Fr6Te2SeS (space group P3) | r2SCAN | average high-frequency dielectric constant 3.923 | orientationally averaged refractive index in the long-wavelength limit 1.981
B8 AlAs, +1% uniaxial deformation along [0001] | HSE06 (remark: without LO-TO splitting) | ω_max(Γ) 401 cm^-1 [measured: unstrained AlAs (zinc blende, F-43m): highest zone-centre phonon = 363 cm⁻¹ (Raman)]
Sr2PbO4 (space group I4/mmm) | MACE-MPA-0 (machine-learned potential) | lowest Γ-point phonon frequency excluding acoustic modes (imaginary reported as negative) -67.63 cm^-1
GeSiN2O (space group Cm), +1.5% biaxial strain in the (001) plane | TASK | computed VBM–CBM gap 5.19 eV